formula	space group	case	theory	remark	result	experiment
ZrZn2Cs2Se4S	C2/m, no. 12	-	HSE	-	calculated band gap Eg 1.4 eV	-
Al3InZn2Se8	P-4, no. 81	-	r2SCAN+rVV10	-	crystallographic density Dx 4.64 g/cm³; decomposition energy (negative if stable) 3 meV per atom; atomization energy per atom 3.69 eV atom⁻¹	-
ScVO4	P2/c	-	r²SCAN	-	bulk modulus 158 GPa	ScVO4 (zircon, I41/amd): bulk modulus 178 GPa (300 K, high-pressure powder XRD)
LaCo2B2C	I4/mmm	(110) surface	r2SCAN+rVV10	-	work function φ 3.2 eV	-
Al4Zn13Pt15	P4mm, no. 99	-	r²SCAN	-	enthalpy of formation -0.7 eV atom⁻¹	-
Rh3RuCs2Sb4	C222, no. 21	-	GGA-PBEsol	-	volume 27 A^3/atom	-
ZrCaBa2H2O4	P4/mbm, no. 127	-	HSEsol	-	enthalpy of formation -2.5 eV atom⁻¹	-
Y2Te3	Ia-3	-	r2SCAN+rVV10	-	enthalpy of formation -1.6 eV atom⁻¹	-
AlCd8MgAg15Ge7Se32	P1, no. 1	-	HSEsol	-	volume 26 A^3/atom	-
W2AlTlO8	P-3m1, no. 164	-	r²SCAN	-	elastic shear modulus 29 GPa; Young's modulus of elasticity 71 GPa	-
TaRuO5	P2/c, no. 13	-	r²SCAN	-	maximum local magnetic moment 1.06 μB; saturation magnetic polarisation Js 0.00 T; FM stabilisation energy against the most favourable competing order -165 meV per magnetic atom	-
In3Hf4C2	P3m1, no. 156	-	r²SCAN	the magnetic order is undecided	maximum local magnetic moment 0.18 μB; saturation magnetic polarisation Js 0.00 T; absolute value of the spin polarization at EF 0.00 %; FM stabilisation energy against the most favourable competing order -1 meV per magnetic atom	-
Ba6BiAlB6O18 (10-12) surface	P-3m1, no. 164	-	r2SCAN+rVV10	the crystal distorts in a learned potential	semi-local DFT electron affinity (EA) 1.28 eV; ionisation potential from a semi-local functional 4.79 eV	-
Bi3LiO8	Cmmm, no. 65	-	r2SCAN+rVV10	-	magnetization M 0.0 Bohr magnetons per atom	-
Ba3AuP8F48 (010) surface	Fmm2, no. 42	-	r²SCAN	-	E_surf 0.3 J/m^2	-
Zn2Li7P	R3m, no. 160	-	GGA-PBEsol	-	enthalpy of formation -0.3 eV atom⁻¹	-
Be2MnAs2	P-3m1, no. 164	-	r²SCAN	-	volume 16 A^3/atom	-
Ce11BiO24	P-3m1	-	r²SCAN	-	crystallographic density Dx 7.34 g/cm³; decomposition energy (negative if stable) 27 meV per atom; atomization energy per atom 6.64 eV atom⁻¹	-
Cs3KTe2O6	P-1, no. 2	-	r2SCAN+rVV10, without spin-orbit coupling, averaged at 300 K, over all directions	-	average hole effective mass 4.72 m₀	-
Sn5As6	C2/m, no. 12	-	r²SCAN	-	crystallographic density Dx 5.95 g/cm³; decomposition energy (negative if stable) 139 meV per atom; atomization energy per atom 2.98 eV atom⁻¹; D(EF) 0.31 per eV per atom	-
Al3SbI6	Cm, no. 8	Be_Al defect	the study of a defect (r2SCAN+rVV10, against HSE06's band edges, with one trapped carrier's self-interaction removed)	-	energy of formation of the defect with the Fermi energy at the gap centre, in the growth limit that favours it 0.46 eV	-
Pb15MoO16	I4mm	-	r²SCAN	the magnetic order is undecided	maximum local magnetic moment 1.82 μB; saturation magnetic polarisation Js 0.07 T; FM stabilisation energy against the most favourable competing order 0.3 meV per magnetic atom	-
GdGa18B5N24	P1	-	r²SCAN	the magnetic order is undecided	maximum local magnetic moment 6.81 μB; saturation magnetic polarisation Js 0.16 T; FM stabilisation energy against the most favourable competing order 0.0 meV per magnetic atom	-
Li2TeO4	P21/c	-	r2SCAN+rVV10	-	bulk modulus 102 GPa	-
Al2TiGe (131) surface	Cmcm, no. 63	-	r²SCAN	-	E_surf 0.8 J/m^2	-
Sr2EuBiO6	P21/c	interstitial He	r²SCAN	in a cell of 20 atoms	He binding energy (one added atom) -1.14 eV; ΔV_rel(He_i) 4.2 Å3	-
FeMnNb2Si2	P2_1/m, no. 11	-	r²SCAN	-	bulk modulus 181 GPa	-
SnS2 (110) surface	Imma, no. 74	-	r2SCAN+rVV10	-	E_surf 0.2 J/m^2	-
CuPt2Co	P4/mmm, no. 123	neutral V_Co defect	r²SCAN	-	change in total cell magnetization due to one vacancy -2.05 μB	-
GaCuIr4Ti2	P4/mmm, no. 123	H_i defect	r²SCAN	-	H binding energy (one added atom) -0.73 eV; ΔV_rel(H_i) 4.4 Å3; change in total magnetic moment of the cell on adding one H atom 0.00 μB	-
TiZnLa2O6	P2_1/c, no. 14	-	r²SCAN	-	magnetization M 0.0 Bohr magnetons per atom	-
Ta3TiSi2 (201) surface	Cmmm, no. 65	-	GGA-PBEsol	-	E_surf 2.8 J/m^2	-